First-principles data

We ran DFT (r2SCAN) on orthorhombic YZr₃Ir₂(102) surface (Pmc2₁) and found that its surface energy is 1.70 J/m2.

When monoclinic Tl₂CeSe₃(102̄) surface (P2₁/m) is calculated with r2SCAN+rVV10, the surface energy is 0.29 J/m2.

We ran DFT (r2SCAN) on hexagonal W₅N₆(112̄4) surface (P6₃/mcm) and found that its surface energy is 2.06 J/m2.

We ran DFT (r2SCAN) on orthorhombic KAlSb₄ (Pnma) and found that its shear modulus is 17 GPa and its Young's modulus is 41 GPa.

When defect chalcopyrite MnGa₂S₄ (temperature: 300, mass of: S, mass: 79.0) is calculated with Boltzmann equation in the hybrid HSE06, with S's mass set to 79 (remark: without scattering by spins), the lattice thermal conductivity along b at 300 K by the Boltzmann equation in HSE06, with one element's mass changed is 7.19 W/(m K) and the lattice thermal conductivity along c at 300 K by the Boltzmann equation in HSE06, with one element's mass changed is 10.13 W/(m K).

We ran Boltzmann equation in the hybrid HSE06 on triclinic V₂Si₂O₇ (P1̄) and found that its share of the lattice thermal conductivity that is tunnelling between modes at 300 K by the Boltzmann equation in HSE06 is 7.07 % and its mean width of the phonons, as a share of their frequency, at 300 K by the Boltzmann equation in HSE06 is 2.53 %.

When K3NaSn3Se8 (P4/nbm) is calculated with r2SCAN+rVV10, the density is 4.17 g/cm³, the energy above competing phases is -1 meV/atom and the cohesive energy is 3.32 eV/atom. In the lab, K3NaSn3Se8 (tetragonal) shows a density of 4.155 g/cm³ (calculated from X-ray cell).

When AuSiP (R3m) (gap: own, wavelength: 589, thickness: 500) is calculated with an independent-particle absorption spectrum (r2SCAN, shifted to r2SCAN+rVV10's gap), the calculated height of the onset of absorption above the band gap is 0.17 eV, the refractive index at 589 nm is 3.94 and the birefringence at 589 nm is 0.437.

We ran r2SCAN+rVV10 on gamma-Na2BeF4 (Pnma) and found that its energy of formation is -3.27 eV/atom.

We ran Meep, on r2SCAN on cubic Zr₂NiRu (Fm3̄m) and found that its wire-grid extinction ratio at 365 nm is 40.9 dB and its wire-grid transmittance at 365 nm is 63 %.

We ran rev-vdW-DF2 on hexagonal ReB₂ and found that its volume is 9.1 Å³/atom. Experimentally, it has a volume of 9.08 Å³/atom (diffraction).

We ran r2SCAN, with independent particles on tetragonal Pd₅GeSb (P4/mmm) (gap: HSE06) and found that its thickness for an optical density of 3 at 193 nm is 66 nm, its film's refractive index n at 193 nm is 1.64 and its film's extinction coefficient k at 193 nm is 1.64.

When perovskite GdScO₃ is calculated with hybrid DFT (HSE06), the energy of formation is -3.64 eV/atom.

When Fe2As (P4/nmm) is calculated with DFT (r2SCAN), the shear modulus is 34 GPa and the Young's modulus is 91 GPa.

We ran hybrid DFT (HSE06) on tetragonal Ca₃BN₃ (P4/mmm) and found that its calculated band gap is 1.33 eV.

When orthorhombic Rb₂HfO₃ (Cmcm) is calculated with r2SCAN0, the calculated band gap is 6.21 eV.